Simulation summary

compound	space group	system	method	remark	result	lab value
SrZrGe2O7	C2, #5	-	DFT (PBEsol)	-	electron effective mass 0.47 m_0	-
Pd2AgCu3	P4/mmm	-	r2SCAN+SOC	-	near-Fermi-level density of states (DOS, window half-width ≈ 0.2 eV) 0.233 states/eV per atom	-
Li4CuNBrCl	Imm2, #44	-	HISS	-	theoretical E_gap 2.87 eV	-
RbNaTeI6	P312, #149	-	PBEsol+D4	without LO-TO splitting	highest Γ-point phonon frequency 174 cm-1	-
In5GaSe3S3	P3m1, #156	biaxially strained by +0.75% in the (0001) plane	PET-OMAD-S+D3(BJ) (machine-learned potential)	without LO-TO splitting	highest Γ-point phonon frequency 285 cm-1	-
MoOBr2I2	C2/m, #12	-	rVV10	-	near-Fermi-level density of states (DOS, window half-width ≈ 0.2 eV) 0.346 states/eV per atom	-
CsYIn2Br6	R3, #146	in the CsLaIn2Br6 lattice	HSE06 hybrid DFT	without LO-TO splitting	highest Γ-point phonon frequency 174 cm-1	-
MgTiAuCu	F-43m, #216	in the MgTiAuAg lattice	HSE06 hybrid DFT	-	near-Fermi-level density of states (DOS, window half-width ≈ 0.2 eV) 0.433 states/eV per atom; mean carrier speed at the Fermi energy 4.953 10⁵ m/s	-
A15 Nb3Pt	Pm-3n, #223	-	r2SCAN meta-GGA	-	near-Fermi-level density of states (DOS, window half-width ≈ 0.2 eV) 1.263 states/eV per atom; Hill shear modulus 88.40 GPa; isotropic Young's modulus in the Voigt–Reuss–Hill (VRH) scheme 233.6 GPa; C11 398.6 GPa; C12 126.9 GPa; C44 65.85 GPa	-
CsLi2TeBr	I4mm, #107	-	DFT (PBEsol)	-	electron effective mass 0.34 m_0	-
Sr2ZnO3	Immm, #71	-	HSE06 hybrid DFT	-	heat of formation -2.28 eV per atom	-
HfSnO4	Cmmm, #65	-	PET-OMat-S (machine-learned potential)	-	average volume per atom 12.7 Å^3/atom	-
TaCu3	Fm-3m, #225	-	DFT (PBEsol)	-	bulk modulus B_0 195 GPa	-
TlSbF6	R-3m, #166	+4.5% shear, axes [1-100] and [11-20]	GLLB-SC	-	theoretical direct band gap 6.795 eV	-
CuSnBi	F-43m, #216	-	HSE06 hybrid DFT	without LO-TO splitting	highest Γ-point phonon frequency 107 cm-1	-
AlGa2NAs2	Imm2, #44	-	DFT (PBEsol)	-	Hill shear modulus 48.47 GPa; isotropic Young's modulus in the Voigt–Reuss–Hill (VRH) scheme 123.9 GPa; polycrystalline Poisson's ratio ν (Hill average) 0.278; H_V (empirical estimate) 7.319 GPa; longitudinal acoustic velocity (polycrystalline average) 5.567 km s⁻¹; shear sound speed (polycrystalline) 3.087 km s⁻¹	-
MoCo4Al3	P4/mmm, #123	-	r2SCAN+rVV10	-	near-Fermi-level density of states (DOS, window half-width ≈ 0.2 eV) 0.341 states/eV per atom; DOS spin polarization near E_F 77.44 %; highest spin moment of any atom 0.912 μB	-
CsAlSi	P-6m2, #187	-	r2SCAN meta-GGA	-	unit cell dimension a 4.256 Å; c lattice constant 6.250 Å; ρ_calc 3.183 g/cm3; ⟨d_NN⟩ 2.963 Å	-
Si3Ge2Sn	I-4m2	-	r2SCAN+rVV10	-	average volume per atom 23.0 Å^3/atom	-
YCuRh2C	P4/mmm, #123	-	PET-OMat-S (machine-learned potential)	-	softest optical mode frequency at q = 0 (negative if unstable) -129.3 cm-1	-
SnGe2	P-3m1, #164	biaxially strained by -0.5% in the (0001) plane	GFN1-xTB (tight binding)	-	strain energy E_s 0.429 meV atom⁻¹; average in-plane stress (tensile positive) -0.525 GPa	-
Ag2TlBiCl6	R3	-	MACE-MPA-0 (machine-learned potential)	-	heat of formation -0.91 eV per atom	-
MoP2	Cmc21, #36	+2.25% shear, axes [001] and [010]	r2SCAN+D3(BJ)-ATM	-	theoretical E_gap 0.00 eV	unstrained MoP2 (orthorhombic Cmc21): band gap 0 eV (metallic, no gap)
VZn3	Cmcm, #63	-	TM	-	near-Fermi-level density of states (DOS, window half-width ≈ 0.2 eV) 0.520 states/eV per atom; DOS spin polarization near E_F -26.09 %; highest spin moment of any atom 0.797 μB	-
Sc2HfCu	P4/mmm	-1% uniaxial strain along [001]	BEEF-vdW	without LO-TO splitting	highest Γ-point phonon frequency 184 cm-1	-
K3Zn2F7	I4/mmm	+2.4% biaxial strain in the (100) plane, other dimensions held	r2SCAN meta-GGA	-	strain energy E_s 6.948 meV atom⁻¹; average in-plane stress (tensile positive) 2.957 GPa	-
TiHfSSe3	P3m1, #156	-	BEEF-vdW	-	heat of formation -1.28 eV per atom	-
ordered Ga0.5Al0.5Sb	P3m1, #156	-	M08-HX	-	theoretical E_gap 3.16 eV	-
Pb3CdS2Se2	R3m	-3% uniaxial strain along [11-20]	r2SCAN meta-GGA	-	average volume per atom 26.1 Å^3/atom	-
InAlPAs	P3m1	-1.5% uniaxial strain along [1-100]	HSE06 hybrid DFT	-	theoretical direct band gap 2.018 eV	-
ordered TaAs1.5P0.5	P1, #1	-	optB88-vdW	-	near-Fermi-level density of states (DOS, window half-width ≈ 0.4 eV) 0.127 states/eV per atom	-
CuO	P42/mmc, #131	-0.8% axial strain in the [100] direction	rSCAN	-	near-Fermi-level density of states (DOS, window half-width ≈ 0.2 eV) 0.553 states/eV per atom; mean carrier speed at the Fermi energy 2.966 10⁵ m/s	-